* Hf$_{4}$N$_{5}$Nb in I4/mmm, (001) biaxial strain, ε = +1.5%: PBEsol density of states within about 0.2 eV of the Fermi level 0.344 states/eV per atom, energy relative to the unstrained cell 10.48 meV/atom, mean in-plane stress, positive in tension 9.853 GPa
* CaCu$_{2}$P$_{2}$ in I4/mmm: r2SCAN density of states within about 0.2 eV of the Fermi level 0.262 states/eV per atom
* Mo3Ag in P2/m, +1.5% uniaxial strain along [100]: RPBE density of states within about 0.2 eV of the Fermi level 0.778 states/eV per atom, energy relative to the unstrained cell 1.484 meV/atom, uniaxial stress, positive in tension 1.795 GPa
* Mo2CoS4 in C2/m, -2.25% biaxial strain in the (010) plane: GFN1-xTB (tight binding) density of states within about 0.2 eV of the Fermi level 0.761 states/eV per atom, energy relative to the unstrained cell 11.23 meV/atom, mean in-plane stress, positive in tension -5.091 GPa
* ordered NiGe$_{0.5}$Si$_{0.5}$ in P2$_{1}$/m, (100) biaxial strain, ε = +1.6%: r2SCAN density of states within about 0.2 eV of the Fermi level 0.288 states/eV per atom
* Ti2CS in P63/mmc: LDA density of states within about 0.2 eV of the Fermi level 0.241 states/eV per atom
* Fe$_{3}$Ge in Pm$\bar{3}$m: r2SCAN density of states within about 0.2 eV of the Fermi level 0.394 states/eV per atom, mean Fermi velocity 5.310 10⁵ m/s, spin polarisation near the Fermi level 6.73 %, largest spin moment on one atom 2.710 μB [expt.: ordered moment = 2.2 μB (for Fe, by magnetisation measurements)]
* Au$_{3}$Pd$_{3}$Sn$_{2}$ in Amm2: PBEsol density of states within about 0.2 eV of the Fermi level 0.457 states/eV per atom
* ordered Mn$_{2}$Ga$_{0.5}$Al$_{0.5}$B$_{2}$ in Cmmm: PBEsol density of states within about 0.2 eV of the Fermi level 0.568 states/eV per atom, spin polarisation near the Fermi level 27.23 %, largest spin moment on one atom 0.377 μB
* C54 titanium disilicide in Fddd, at 12 GPa: RPBE density of states within about 0.2 eV of the Fermi level 0.345 states/eV per atom
* AgCl$_{6}$InTc in R3: rVV10 density of states within about 0.2 eV of the Fermi level 0.847 states/eV per atom
* WC-type tantalum carbide: PBEsol density of states within about 0.2 eV of the Fermi level 0.813 states/eV per atom, mean Fermi velocity 3.740 10⁵ m/s, shear modulus (Hill average) 147.0 GPa, Young's modulus (Hill average) 380.9 GPa, energy relative to the rocksalt structure 426.0 meV/atom [expt.: TaC (B1, Fm-3m): shear modulus = 220 GPa (300 K); TaC (Fm-3m): Young's modulus = 579 GPa]